- TiCl2 (Fmm2), nanosheet, layer count 3: r2SCAN+D3(BJ) conduction band minimum below the vacuum level 3.41 eV
- NiMg2O3 (P-3m1), (11-20) surface, 8.9-Å-thick slab: HISS valence band maximum below the vacuum level 5.70 eV
- Pb2CrHf6 (P-62m): DFT-PBEsol computed E_gap 0.00 eV
- GaIn4AsSb4 (R3m), (11-20) surface, 6.7-Å-thick slab: HSEsol computed E_gap 0.69 eV
- AlMnAg2S4 (I-4), neutral Ag vacancy (site 1 of 2), 32-atom simulation cell, with respect to the elemental phases: MACE-MPA-0 (machine-learned potential) E_f 0.82 eV
- ZnMnZr2 (P4/mmm), neutral Mn-on-Zn antisite, 32-atom supercell: r2SCAN+SOC electronic DOS in a window of about ±0.4 eV centered on the Fermi energy 0.872 states/eV per atom
- HgZr (P4/mmm), Ti-on-Zr substitution, 1/16 substitution: DFT-PBEsol (remark: doubtful) substitution energy E_sub 0.39 eV
- CuWTi (P4/nmm): EAM (force field) elastic constant C44 90.99 GPa, polycrystalline Poisson's ratio ν (Hill average) 0.288, polycrystalline longitudinal sound velocity 4.770 km s⁻¹, transverse elastic wave velocity in the polycrystal 2.602 km s⁻¹, Debye temperature (elastic) 347.7 K
- Ga2CuSc (P4/mmm), Zr-on-Sc substitution, 1/8 substitution: DFT-HSE06 (remark: doubtful: it includes the strain energy of another functional's geometry) substitution energy E_sub -0.27 eV
- RbTlAu2I4 (I222), (001) surface, 4.3 Å film: DFT-HSE06 computed E_gap 4.03 eV
- AlAg2BSe4 (I-4), (100) surface, 11.5-Å-thick slab: DFT-r2SCAN computed smallest valence-to-conduction band gap at the same k-point 1.139 eV
- FeCo5 (P-62m), (10-10) surface, 3.7 Å film: DFT-PBEsol (remark: doubtful) spin polarisation near the Fermi level -66.45 %
- FeNi3 (P6_3/mmc): r2SCAN+rVV10 total magnetic moment per atom 1.31 μ_B/atom; vs measured: FeNi3 (Cu3Au type, Pm-3m): saturation moment per atom = 1.2 μB (ordered, approximate)
- NiRb2Cl5 (I4mm), (100) surface, 10.5-Å-thick slab: DFT-HSE06 computed E_gap 1.73 eV
- CuLaMgP2 (P3m1): mBEEF computed smallest valence-to-conduction band gap at the same k-point 1.611 eV
- SnIn2Mg9 (P4/mmm), neutral Mg vacancy (site 4 of 4), 24-atom simulation cell, with respect to the elemental phases: MACE-MPA-0 (machine-learned potential) E_f 0.61 eV
- rocksalt ScS, Nb-on-Sc substitution, 1/16 substitution: DFT-r2SCAN lattice parameter along the a axis 5.199 Å, average bond length at the dopant site (6 nearest neighbors) 2.600 Å, relative variation of the volume per atom -0.623 %
- MnLiCs2H6 (P-3m1): DFT-PBEsol elastic constant C13 1.09 GPa, elastic constant C33 59.99 GPa, elastic constant C44 6.39 GPa, maximum local spin moment 2.051 μ_B, polycrystalline Poisson's ratio ν (Hill average) 0.254
- Bi3As5Te6 (Pm): MACE-MPA-0 (machine-learned potential) formation enthalpy -0.05 eV per atom
- CuY2Mg3 (R-3m), Ag-on-Cu substitution, 1/4 substitution: DFT-r2SCAN substitution energy E_sub -0.54 eV
- GaCu2La2 (P4/mbm), Ge-on-Ga substitution, 1/6 substitution: DFT-HSE06 (remark: doubtful: it includes the strain energy of another functional's geometry) substitution energy E_sub -0.35 eV
- CoMnGe (P6_3/mmc): DFT-PBEsol electronic DOS in a window of about ±0.4 eV centered on the Fermi energy 0.785 states/eV per atom, spin polarisation near the Fermi level -11.89 %, maximum local spin moment 2.497 μ_B; vs measured: ordered moment = 2.4 μB (hexagonal Ni2In-type, for Mn, NMR)
- LiZrSe2, (11-20) film, about 11 Å thick, with Te for the outermost Se: vdW-DF-C09 electronic DOS in a window of about ±0.2 eV centered on the Fermi energy 0.317 states/eV per atom
- InLa2Ge (Amm2): DFT-r2SCAN mean atomic volume 30.0 A^3/atom